Simulation summary

PBE0 predicts that NaLiCa2Lu2Si2O8F4 (#43) has a calculated minimum vertical gap between the valence and conduction bands of 7.20 eV, a volumetric mass density of 4.80 g/cm³ and a ΔE vs. competing phases of 38 meV per atom.

HSE06 gives PdPtSe2 (P42/m) a calculated minimum vertical gap between the valence and conduction bands of 0.86 eV.

HSE06 predicts that GeTa2O6 (#9) has a calculated minimum vertical gap between the valence and conduction bands of 3.35 eV.

HSE06 predicts that Ag3ScSb2S6 (#146) has a calculated minimum vertical gap between the valence and conduction bands of 2.37 eV.

r2SCAN+rVV10 predicts that Ca6Bi2S9 (#15) (spin-restricted) has a calculated minimum vertical gap between the valence and conduction bands of 1.27 eV.

HSE06+D3 predicts that YAlTeS2 (#164) has a calculated minimum vertical gap between the valence and conduction bands of 2.85 eV, a calculated band gap with SOC of 2.53 eV, a volumetric mass density of 3.88 g/cm³ and a ΔE vs. competing phases of 100 meV per atom.

HSE06 predicts that CsNbHg6P13 (#147) has a calculated minimum vertical gap between the valence and conduction bands of 0.63 eV.

HSE06 gives Ba2Be2HfO6 (#166) a calculated minimum vertical gap between the valence and conduction bands of 6.31 eV.

HSE06 gives ordered In0.2Al0.8N (#4) a calculated minimum vertical gap between the valence and conduction bands of 4.17 eV. Experimentally, In0.2Al0.8N (alloy, P63mc) has a band gap of 4.24 eV (film, along c, 300 K, spectroscopic ellipsometry).

HSE06 gives MgZn3As4 (P21) a calculated minimum vertical gap between the valence and conduction bands of 1.14 eV and a calculated band gap with SOC of 0.85 eV.

HSE06 predicts that aluminum monoxide (#194) has a calculated minimum vertical gap between the valence and conduction bands of 1.98 eV.

HSE06 predicts that Li11Ti5O16 (#2) has a calculated minimum vertical gap between the valence and conduction bands of 4.12 eV.

HSE06 predicts that Rh3BO6 (Pnma) has a calculated minimum vertical gap between the valence and conduction bands of 2.25 eV.

HSE06 gives Li2Mo3Te4 (#2) a calculated minimum vertical gap between the valence and conduction bands of 1.50 eV and a calculated band gap with SOC of 1.30 eV.

HSEsol gives Bi2MgCd2I3Br9 (#157) a calculated minimum vertical gap between the valence and conduction bands of 3.26 eV, a volumetric mass density of 5.11 g/cm³ and a ΔE vs. competing phases of 21 meV per atom.

HSE06 predicts that LiBeSnPN4 (#7) has a calculated minimum vertical gap between the valence and conduction bands of 3.67 eV.

HSE06 predicts that CsMgAlH6 (#74) has a calculated minimum vertical gap between the valence and conduction bands of 4.73 eV and a calculated band gap with SOC of 4.62 eV.

HSE06 gives Mg2Sc2O5 (R-3m) a calculated minimum vertical gap between the valence and conduction bands of 6.13 eV.

HSE06 gives Li4Zn3S5 (#119) a calculated minimum vertical gap between the valence and conduction bands of 3.44 eV.

HSE06 gives ordered BSe0.5S0.5 (#160) a calculated minimum vertical gap between the valence and conduction bands of 4.08 eV.

HSE06 gives KAlTe2 (#15) a calculated minimum vertical gap between the valence and conduction bands of 2.84 eV and a calculated band gap with SOC of 2.77 eV.

HSE06 gives Pb2Ac2O7 (#4) a calculated minimum vertical gap between the valence and conduction bands of 1.71 eV and a calculated band gap with SOC of 1.63 eV.

HSE06 predicts that zinc-blende gallium arsenide (#216) has a calculated minimum vertical gap between the valence and conduction bands of 1.36 eV. Experiment gives GaAs (F-43m) a band gap of 1.4 eV (cubic, 298 K).

HSE06 predicts that Tl3In2AlSe6 (I4/mcm) has a calculated minimum vertical gap between the valence and conduction bands of 1.06 eV and a calculated band gap with SOC of 0.86 eV.

HSE06 predicts that Sr3Al2Mo3O6N6 (Ia-3) has a calculated minimum vertical gap between the valence and conduction bands of 3.34 eV and a calculated band gap with SOC of 3.28 eV.

HSE06 gives KTl3V2O7 (#143) a calculated minimum vertical gap between the valence and conduction bands of 3.25 eV and a calculated band gap with SOC of 3.00 eV.

HSE06 predicts that Sr2BeWO6 (#225) has a calculated minimum vertical gap between the valence and conduction bands of 4.12 eV and a calculated band gap with SOC of 4.00 eV.

HSE06 predicts that Hf3GeO8 (I-42m) has a calculated minimum vertical gap between the valence and conduction bands of 6.57 eV and a calculated band gap with SOC of 6.36 eV.

HSE06 predicts that B2TeF6 (#152) has a calculated minimum vertical gap between the valence and conduction bands of 2.68 eV.

r2SCAN predicts that MgInAlSiO6 (#4) has a calculated minimum vertical gap between the valence and conduction bands of 4.49 eV.

HSE06 predicts that RbLiSc2O4 (P63/mmc) has a calculated minimum vertical gap between the valence and conduction bands of 5.90 eV and a volumetric mass density of 4.16 g/cm³.

HSE06 gives Li2HgGeO4 (#31) a calculated minimum vertical gap between the valence and conduction bands of 3.31 eV.